First-principles data

## NaMn₃O₆ in P2₁/m
r²SCAN+U results
remark: the magnetic order is undecided
maximum magnetic moment on an individual atom: 3.36 μ_B
Js: 1.00 T
E(lowest non-FM order) − E(FM): 0.0 meV per magnetic atom

## α-NaMnO2 in C2/m
DFT-PBE results
maximum magnetic moment on an individual atom: 3.06 μ_B
Js: 0.00 T
E(lowest non-FM order) − E(FM): -115.9 meV per magnetic atom
expt.: ordered moment = 2.92 μB (for Mn)

## K₃Cu₂O₄ in Cmcm
DFT (r2SCAN) results
maximum magnetic moment on an individual atom: 0.58 μ_B
Js: 0.00 T
E(lowest non-FM order) − E(FM): -4 meV per magnetic atom

## A-site-ordered BaLaMn₂O₆
DFT (r2SCAN) results
maximum magnetic moment on an individual atom: 2.99 μ_B
Js: 0.69 T
absolute value of the spin polarization at EF: 100 %
E(lowest non-FM order) − E(FM): 19 meV per magnetic atom
expt.: saturation moment per atom = 0.6 μB (A-site ordered perovskite, tetragonal, in 5 T field, magnetization)

## SrCrAs in P4/nmm
DFT (r2SCAN) results
maximum magnetic moment on an individual atom: 3.73 μ_B
Js: 0.00 T
absolute value of the spin polarization at EF: 0.0 %
E(lowest non-FM order) − E(FM): -428 meV per magnetic atom

## Rb₄NiPd₃F₁₂ in R3̄m
r²SCAN+U results
maximum magnetic moment on an individual atom: 1.70 μ_B
Js: 0.00 T

## Ag₂MnV₂O₈ in P1
r²SCAN+U results
maximum magnetic moment on an individual atom: 2.59 μ_B
Js: 0.00 T
E(lowest non-FM order) − E(FM): -1 meV per magnetic atom

## CeW₄O₁₃ in I4/mmm
DFT (r2SCAN) results
remark: the magnetic order is undecided
maximum magnetic moment on an individual atom: 0.95 μ_B
Js: 0.04 T
absolute value of the spin polarization at EF: 12 %

## Lu₂CoTcO₆ in P2₁/m
r²SCAN+U results
maximum magnetic moment on an individual atom: 2.54 μ_B
Js: 0.00 T
E(lowest non-FM order) − E(FM): -46 meV per magnetic atom

## V₂Rh₄ZnGa in P4/mmm
DFT-PBE results
maximum magnetic moment on an individual atom: 0.90 μ_B
Js: 0.24 T
absolute value of the spin polarization at EF: 64 %
E(lowest non-FM order) − E(FM): 17 meV per magnetic atom

## Hf₆Cu₃Al₄ in C2/m
DFT (r2SCAN) results
maximum magnetic moment on an individual atom: 0.52 μ_B
Js: 0.00 T
absolute value of the spin polarization at EF: 0.0 %
E(lowest non-FM order) − E(FM): -17 meV per magnetic atom

## Cs₂AgCuF₆ in P4₂/mnm
DFT (r2SCAN) results
maximum magnetic moment on an individual atom: 0.76 μ_B
Js: 0.00 T

## Na₂FeF₆ in P4₂/mnm
r²SCAN+U results
remark: the magnetic order is undecided
maximum magnetic moment on an individual atom: 3.29 μ_B
Js: 0.39 T
E(lowest non-FM order) − E(FM): -0.1 meV per magnetic atom

## Li₄CuAl₃O₈ in R3̄m
DFT (r2SCAN) results
maximum magnetic moment on an individual atom: 1.00 μ_B
Js: 0.00 T
E(lowest non-FM order) − E(FM): -38 meV per magnetic atom

## VFe3 in Fm-3m
DFT (r2SCAN) results
maximum magnetic moment on an individual atom: 2.68 μ_B
Js: 1.31 T
absolute value of the spin polarization at EF: 26 %

## Tl₃NiCl₅ in I4/mcm
DFT-PBE results
maximum magnetic moment on an individual atom: 1.40 μ_B
Js: 0.00 T
E(lowest non-FM order) − E(FM): -3 meV per magnetic atom

## NaNiCrCl6 in P-31c
DFT-PBE results
maximum magnetic moment on an individual atom: 2.64 μ_B
Js: 0.00 T
E(lowest non-FM order) − E(FM): -13 meV per magnetic atom

## ordered Rb₀.₅Na₀.₅MnP in P4mm
r²SCAN+rVV10 results
maximum magnetic moment on an individual atom: 3.78 μ_B
Js: 0.00 T
E(lowest non-FM order) − E(FM): -507 meV per magnetic atom

## Ra₂FeMoO₆ in I4/mmm
DFT (r2SCAN) results
remark: the magnetic order is undecided
maximum magnetic moment on an individual atom: 3.63 μ_B
Js: 0.34 T
absolute value of the spin polarization at EF: 100 %
E(lowest non-FM order) − E(FM): 1 meV per magnetic atom

## CaGdZr₃N₅ in R3m
DFT (r2SCAN) results
remark: the magnetic order is undecided
maximum magnetic moment on an individual atom: 6.91 μ_B
Js: 0.62 T
absolute value of the spin polarization at EF: 0.0 %
E(lowest non-FM order) − E(FM): 1 meV per magnetic atom

## Li₂FeBr₄ in Cmmm
DFT (r2SCAN) results
maximum magnetic moment on an individual atom: 3.57 μ_B

## RbCuF₄ in Cmcm
DFT (r2SCAN) results
maximum magnetic moment on an individual atom: 1.09 μ_B
Js: 0.00 T
E(lowest non-FM order) − E(FM): -185 meV per magnetic atom

## VBr₃ in P6₃/mcm
r²SCAN+rVV10 results
maximum magnetic moment on an individual atom: 1.82 μ_B
Js: 0.00 T
E(lowest non-FM order) − E(FM): -17 meV per magnetic atom

## FeTi₂O₄ in C2/c
r²SCAN+U results
maximum magnetic moment on an individual atom: 3.33 μ_B
Js: 0.29 T

## YbNiH₆ in R3̄m
DFT (r2SCAN) results
remark: the magnetic order is undecided
maximum magnetic moment on an individual atom: 0.19 μ_B
Js: 0.01 T
absolute value of the spin polarization at EF: 78 %
E(lowest non-FM order) − E(FM): 4 meV per magnetic atom

## La₃NiO₆ in C2/m
r²SCAN+U results
maximum magnetic moment on an individual atom: 0.98 μ_B
Js: 0.00 T
E(lowest non-FM order) − E(FM): -1 meV per magnetic atom

## Be₄MnN₄Cl in I4̄
r²SCAN+rVV10 results
maximum magnetic moment on an individual atom: 1.68 μ_B
Js: 0.26 T
E(lowest non-FM order) − E(FM): 3.7 meV per magnetic atom

## LiPd₂F₆ in C2/c
DFT (r2SCAN) results
maximum magnetic moment on an individual atom: 1.31 μ_B
Js: 0.00 T
E(lowest non-FM order) − E(FM): -49 meV per magnetic atom

## LiMnVF₆ in P321
r²SCAN+U results
maximum magnetic moment on an individual atom: 4.25 μ_B
Js: 0.34 T
E(lowest non-FM order) − E(FM): -5 meV per magnetic atom

## Ag5Fe3Ga2S10 in Pm
r²SCAN+rVV10 results
maximum magnetic moment on an individual atom: 3.42 μ_B
Js: 0.00 T
E(lowest non-FM order) − E(FM): -426 meV per magnetic atom

## Co8H3 in Pbam
DFT (r2SCAN) results
maximum magnetic moment on an individual atom: 1.85 μ_B
Js: 1.73 T
absolute value of the spin polarization at EF: 70 %
E(lowest non-FM order) − E(FM): 131 meV per magnetic atom

## Sc₅TiGa₃ in P6₃22
DFT-PBE results
maximum magnetic moment on an individual atom: 1.14 μ_B
Js: 0.14 T
absolute value of the spin polarization at EF: 4 %
E(lowest non-FM order) − E(FM): 8 meV per magnetic atom